Computed values

Experiment gives NaNbO3 (Pbcm) a smallest direct gap of 4.45 eV (295 K, spectroscopic ellipsometry). At the GW (G₀W₀@PBE) level, cubic perovskite sodium niobate shows a calculated minimum direct band gap of 3.542 eV.

At the DFT (PBEsol) level, monoclinic Ge1 Si2 [C2/m] (biaxial ε∥ = -3%, (001) plane) shows a lowest zone-center optical phonon frequency (negative if imaginary) of 89.66 1/cm.

At the DFT (PBEsol) level, orthorhombic Mo1 O12 W3 [Pmm2] shows a calculated minimum direct band gap of 0.350 eV.

According to DFT (PBE), MnSnSb [Fddd] has a magnetic moment per atom of 0.89 μ_B/atom.

At the LAK level, cubic Cd4 O8 Si1 Sn1 [F-43m] (remark: doubtful) shows a reciprocal of the direction-averaged inverse hole effective mass of 1.426 m_0.

At the DFT (PBEsol) level, orthorhombic F3 Fe1 Li1 [Cmc2_1] (biaxial ε∥ = -1.2%, (001) plane) (remark: doubtful: the gap is so narrow that the bands may be crossed or inverted) shows a calculated minimum direct band gap of 0.076 eV.

According to DFT-LDA, trigonal Cd3 Se1 Te2 [P3m1] (uniaxial [0001] strain of -3.6%) has a calculated energy gap of 0.35 eV.

At the r²SCAN+D3(BJ) level, BiAsSeTe2 [R3m] shows a CBM effective mass of 0.13 m_0.

According to DFT (PBEsol), SrFeCO2 [P4/mmm] (+1.2% biaxial strain in the (100) plane) has a magnetic moment per atom of 0.34 μ_B/atom.

According to MACE-MPA-0 (machine-learned potential), hexagonal N2 V1 Zr1 [P-6m2] (remark: without LO-TO splitting) has an ω_max(Γ) of 552 1/cm.

According to DFT (PBEsol), wurtzite aluminum phosphide has a CBM effective mass of 0.32 m_0.

As measured, InAs (F-43m) has a shear modulus of 28 GPa and a Young's modulus of 74 GPa. At the AM05 level, WZ indium arsenide (remark: doubtful) shows a polycrystalline shear modulus in the Voigt-Reuss-Hill approximation of 24.65 GPa, an E_VRH of 64.15 GPa, a stiffness matrix element C11 of 89.23 GPa, a stiffness matrix element C12 of 42.84 GPa, a stiffness matrix element C13 of 28.88 GPa and a stiffness matrix element C33 of 104.7 GPa.